First-principles data

| compound | symmetry | case | theory | remark | electron affinity [eV] | experiment |
|---|---|---|---|---|---|---|
| MgAgAs-type SnNiHf(110) | - | 4.3 Å thick film | r2SCAN meta-GGA | - | 3.78 | - |
| Al2PAs | R3m | (11-20) surface, 9.9 Å film | WC | - | 4.84 | - |
| ordered Ga0.5Al0.5P(010) | Pmc21 | 13.3 Å thick film | r2SCAN meta-GGA | - | 3.69 | - |
| cesium iodide CsI | Fm-3m | (001)-oriented surface, 11.5 Å thick film | HSE06@PBE | - | 1.25 | CsI (Pm-3m): electron affinity = 0.1 eV |
| indium phosphide InP | - | (110)-oriented surface, 10.4 Å thick film | r2SCAN meta-GGA | - | 4.09 | electron affinity = 4.38 eV (single crystal, (110) face, photoelectric threshold minus gap) |
| Al3P2As(100) | Pmn21 | 7.9 Å thick film | HSE06@PBE | - | 4.01 | - |
| gallium aluminum arsenide Ga2AlAs3 | P3m1 | (11-20)-oriented surface, 4.1 Å thick film | r2SCAN meta-GGA | - | 3.62 | - |
| half-Heusler SnAuY(110) | - | 4.7 Å thick film | HSE06@PBE | - | 3.18 | - |
| ordered InP0.5Sb0.5(11-20) | P3m1 | 6.7 Å thick film | WC | - | 4.21 | - |
| BP | - | (110) film, about 10 Å thick | DFT (PBEsol) | - | 5.17 | - |
| TiSSe | P-3m1 | two-dimensional structure, 3 monolayers | DFT-LDA | doubtful: the reference from which the result counts may be unsound | 6.04 | - |
| 4H-ZnSe(10-10) | - | 10.3 Å thick film | DFT (PBEsol) | - | 4.15 | ZnSe (F-43m): electron affinity = 4.09 eV (approximate value) |
| PbBr2 | Pnma | sheet, 1 layer | HSE06@PBE | - | 3.95 | - |
| ordered Cd0.5Zn0.5S0.5Se0.5(11-20) | P3m1 | 8.2 Å thick film | DFT (PBE) | - | 4.07 | - |
| gallium oxide Ga2O3 | - | thin (100)-oriented layer, around 12 angstroms thick, outermost gallium swapped out for indium | RPBE | - | 4.49 | - |
| ordered Sc0.5Al0.5N(11-20) | R-3m | 6.1 Å thick film | DFT (PBEsol) | - | 2.66 | - |
| PbSnSeTe | R3m | (11-20) surface, 6.6 Å film | HSE06@PBE | - | 3.91 | - |
| ordered SnSe1.25S0.75 | Cm | two-dimensional structure, 1L | PBE+D3(BJ) | doubtful | 5.25 | - |
| ordered In0.5Ga0.5S0.25Se0.75 | Cm | two-dimensional structure, 2 monolayers | r²SCAN+D3(BJ) | doubtful | 4.63 | - |
| ordered Al0.25In0.5Ga0.25Se | - | two-dimensional structure | AM05 | doubtful | 4.26 | - |
| ordered In0.25Ga0.25Al0.5N(100) | I-4 | 11.5 Å thick film | DFT-LDA | - | 4.53 | - |
| indium iodide InI | Cmcm | (001)-oriented surface, 9.4 Å thick film | DFT (PBEsol) | - | 3.58 | - |
| CoBr2 | - | sheet | WC | - | 5.75 | - |
| 2H-MoTe2 | P63/mmc | two-dimensional structure, 4 monolayers | HSE06@PBE | - | 3.65 | MoTe2 (P63/mmc): electron affinity = 4.14 eV (film, 5.6 nm, UPS valence edge combined with the Tauc gap) |